| crystal | space group | case | experiment | method | remark | result |
|---|---|---|---|---|---|---|
| wurtzite CdTe | P63mc | (10-10) surface, 7.9 Å film | CdTe (P63mc): band gap = 1.47 eV (film, UV-Vis absorption) | HSE06@PBE | - | calculated band gap 2.1 eV |
| CdO3Zn2 | Cmc21, orthorhombic | - | - | PBE | - | cell volume per atom 14 Å^3/atom |
| C3GeSi4(0 1 0) surface | Cm, monoclinic | slab thickness = 8.1 Å | - | PBEsol | doubtful: it includes the strain energy of another functional's geometry | surface energy γ 1.1 J m⁻² |
| yttrium trichloride | C2/m, monoclinic | - | - | LDA (VWN) | doubtful | effective mass of electrons 1.17 m_e |
| CHfNNb(11-20) surface | P-6m2, hexagonal | slab thickness = 5.6 Å | - | PBEsol | - | work function φ 3.0 eV |
| Bi2KLiO6 | R32, rhombohedral | - | - | MACE-MPA-0 (machine-learned potential) | - | E_form -1.2 eV per atom |
| w-BN | P63mc | - | BN (hexagonal (h-BN), P63/mmc): smallest direct gap = 6.4 eV (film, 300 K, photocurrent spectroscopy) | RPBE | - | calculated minimum direct band gap 8.475 eV |
| CGeSi | P3m1, trigonal | neutral carbon antisite on the germanium site (next to 4 C), vs. pure elements, 24 atoms/cell | - | PET-MAD-S 1.6 (machine-learned potential) | - | defect formation enthalpy ΔH_f 3.9 eV |
| RuCuAl2 | Cmme | - | - | PBEsol | - | cell volume per atom 13 Å^3/atom |
| cadmium dichloride | R-3m, rhombohedral | sheet, 2-layer-thick film | bulk CdCl2 (R-3m): band gap = 6.4 eV (single crystal, near-normal-incidence reflectance) | HSE06@PBE | - | calculated minimum direct band gap 5.094 eV |
| GeSiSn | C2/m, monoclinic | - | - | PBEsol | - | cell volume per atom 25 Å^3/atom |
| C2SiSn | P63mc, hexagonal | neutral silicon antisite on the tin site, vs. pure elements, 32 atoms/cell | - | PBE | - | defect formation enthalpy ΔH_f -2.2 eV |
| orthorhombic NaTaO3 | Pnma | - | formation enthalpy = -1378 kJ/mol (orthorhombic perovskite, powder, 298 K, oxide melt solution calorimetry with thermochemical cycle) | SevenNet-0 (machine-learned potential) | - | E_form -2.7 eV per atom |
| Cd2STe2Zn(0 1 0) surface | Cm, monoclinic | slab thickness = 4.4 Å | - | LDA | - | valence band maximum below the vacuum level 5.8 eV |
| B1 barium monosulfide | - | - | band gap = 3.78 eV | revPBE+D3 | - | calculated band gap 2.5 eV |
| Bi2STe2 | R3m, rhombohedral | - | Bi2STe2 (R-3m): volume = 32.29 Å³/atom (diffraction) | MACE-MPA-0+D3(BJ) (machine-learned potential) | - | cell volume per atom 31 Å^3/atom |